Simulation summary

ordered Zn0.5Cd0.5SiO3 (No. 8) / PBE+D3 / electron effective mass m* 0.30 mₑ
Zn2SnGeO6 (R3) / DFT-PBEsol / directional harmonic mean hole mass ⟨1/m_h*⟩⁻¹ 2.612 mₑ
ordered InGa0.5Al0.5Se3 (No. 187) / DFT-PBEsol / average volume per atom 24 Å3/atom
InTe (No. 140), (001) biaxial strain, ε = +3% / DFT-PBEsol (remark: without LO-TO splitting) / maximum zone-center phonon frequency (no LO-TO splitting) 182 1/cm
ordered Ga0.5Al0.5N (No. 156) / GLLB-SC / electron effective mass m* 0.24 mₑ
Zr2SiAs (No. 31) / DFT-PBEsol / average volume per atom 18 Å3/atom
ordered Ba0.5Sr0.5ZrO3 (No. 123), (001) biaxial strain, ε = -4.5% / SevenNet-0 (machine-learned potential) / average volume per atom 14 Å3/atom
IrCo2Ni (No. 123), at p = 12 GPa / DFT-PBE / lowest zone-center optical phonon frequency (negative if imaginary) 131.2 1/cm
HgBr2 (No. 137), (001) biaxial strain, ε = -2% / PET-MAD-S 1.6+D3(BJ) (machine-learned potential) / average volume per atom 32 Å3/atom [measured: unstrained HgBr2 (Cmc21): volume 32.73 Å³/atom (diffraction)]
CuNi3In2 (No. 187) / DFT-PBEsol / enthalpy of formation 0.0 eV per atom
NaBeAs (No. 194), initial structure: P63mc / PET-MAD-S 1.6 (machine-learned potential) / average volume per atom 19 Å3/atom [measured: volume 18.85 Å³/atom (diffraction)]
SnPtSe4, free-standing 2D crystal / revPBE / electron affinity (EA) 4.5 eV